{"formula": "CrF2", "sg": "I4/mcm, tetragonal", "xc": "r2SCAN+U", "volume [Å³/atom]": 14.3, "expt.": "CrF2 (P21/c): volume 12.96 Å³/atom (diffraction)"}
{"formula": "RbAuTe", "sg": "P213, cubic", "xc": "r2SCAN+rVV10", "energy of formation [eV/atom]": -0.65}
{"formula": "L12 Fe3Ga", "case": "transition: Curie", "xc": "PBE force theorem, mean field", "mean-field Curie temperature by the force theorem [K]": 1734}
{"formula": "LiMo2O4", "sg": "P21/c", "xc": "DFT (r2SCAN)", "density [g/cm³]": 6.25, "energy above competing phases [meV/atom]": 88, "cohesive energy [eV/atom]": 5.48, "states at Fermi level [per eV per atom]": 0.13}
{"formula": "Hf6FeGa2", "sg": "P-62m", "case": "no spin", "xc": "DFT (r2SCAN)", "bulk modulus [GPa]": 125}
{"formula": "Ni2HfO4", "sg": "Fd-3m, cubic", "xc": "r2SCAN+U", "volume [Å³/atom]": 11.2}
{"formula": "alpha-MnS", "xc": "DFT (r2SCAN)", "density [g/cm³]": 4.18, "energy above competing phases [meV/atom]": 45, "cohesive energy [eV/atom]": 4.17, "expt.": "density 4.06 g/cm³ (α, green, cubic), cohesive energy 773.7 kJ/mol, or 4.009 eV per atom (298.15 K, atomisation enthalpy at 298 K)"}
{"formula": "Ti4VGaTe2", "sg": "I4/mcm, tetragonal", "xc": "DFT (r2SCAN)", "volume [Å³/atom]": 17.1}